Computed values

* CuAgCr2Ti2S8 (space group Imm2), [100] axis strained uniaxially by +3%: LDA highest spin magnetic moment among all atomic sites 2.597 μB
* ordered Al0.75In0.25N (space group Pm-3m), uniaxially strained by -3% along [110], zero transverse strain: LDA lowest optical phonon frequency at Γ (imaginary shown as negative) 178.6 cm^-1
* Ce2RuAlO6 (space group P4/mmm), at 10 gigapascals: PBEsol (remark: doubtful) DOS near E_F (about ±0.2 eV) 1.265 states/eV per atom
* HgCd2S2Se (space group P3m1): PBEsol volume 26.0 Å³ per atom
* MgZrOs2C4 (space group P4mm), -2% (110) biaxial strain: PBE DOS near E_F (about ±0.2 eV) 0.477 states/eV per atom, energy relative to the unstrained structure 8.543 meV per atom, direction-averaged in-plane stress σ_ip (positive for tension) -6.134 GPa
* CdTeMoO6 (space group P-421m), +1.2% (001) biaxial strain: rev-vdW-DF2 effective mass of electrons 1.69 m_0
* ordered Al0.75Ga0.25N (space group Pm-3m): PBEsol (remark: without LO-TO splitting) top zone-centre optical mode 674 cm^-1
* θ-Al2O3 (space group C2/m): PBE+D3 volume 9.5 Å³ per atom; vs experimental value: volume = 9.37 Å³/atom (diffraction)